DFT-PBE gives HfMnP (Pnma) a net magnetic moment μ of 0.6 Bohr magnetons per atom. In experiments on it, the saturation moment per atom is 0.6667 μB (orthorhombic TiNiSi-type, 2 K, magnetometry).
DFT-PBE gives Li2WO4 (Fd-3m) a net magnetic moment μ of 0.0 Bohr magnetons per atom.
DFT-r2SCAN predicts that Mn7ThO12 (P1) has a net magnetic moment μ of 0.1 Bohr magnetons per atom.
r2SCAN+U predicts that CeYb3LuO5 (R3m) has a net magnetic moment μ of 0.0 Bohr magnetons per atom.